Calculated properties

| Formula | Symmetry | Case | Method | Remark | Result | experiment |
|---|---|---|---|---|---|---|
| AlCo₃Ti₂ | Cmmm | - | MACE-MPA-0 (machine-learned potential) | - | bulk modulus B 176 GPa | - |
| wurtzite AlSb | - | - | hybrid DFT (HSE06) | - | calculated smallest direct gap 1.543 eV | AlSb (F-43m): smallest direct gap = 2.2 eV (Gamma-point gap) |
| Pd3Zn | Cmmm | on the lattice of Pd3Au | CHGNet 0.3.0 (machine-learned potential) | - | arithmetic mean of the Voigt and Reuss shear moduli 13.45 GPa; Young's modulus E in the Hill approximation 38.74 GPa; ν_VRH 0.440; polycrystalline longitudinal sound velocity 3.551 km s⁻¹; aggregate shear-wave velocity VS 1.163 km s⁻¹; θD from elastic constants 156.2 K | - |
| Pd3Se4 | Fd-3m | - | PET-OMat-S (machine-learned potential) | - | arithmetic mean of the Voigt and Reuss shear moduli 18.94 GPa; Young's modulus E in the Hill approximation 52.85 GPa; elastic stiffness coefficient c11 104.5 GPa; elastic stiffness coefficient c12 73.81 GPa; elastic stiffness coefficient c44 21.81 GPa; ν_VRH 0.395 | - |
| La₂N₃ | P3̄m1 | - | DFT (PBEsol) | - | density of states N(E) averaged over approximately EF ± 0.2 eV 1.342 states/eV per atom | - |
| Cu₃Mn | Pm3̄m | - | LDA+SOC | not the ground state | density of states N(E) averaged over approximately EF ± 0.2 eV 0.879 states/eV per atom; largest on-site spin moment 3.437 Bohr magnetons; maximum absolute local orbital moment 0.024 Bohr magnetons | - |
| CuBa₂Si₂O₇ | P4̄2₁m | at 2 GPa | hybrid DFT (HSE06) | - | relative change in volume ΔV/V0 -2.096 % | - |
| PdTiGe | P6̄m2 | - | DFT (LDA) | - | volume per atom 15 Å³ per atom | PdTiGe (P-62m): volume = 15.52 Å³/atom (293 K, diffraction) |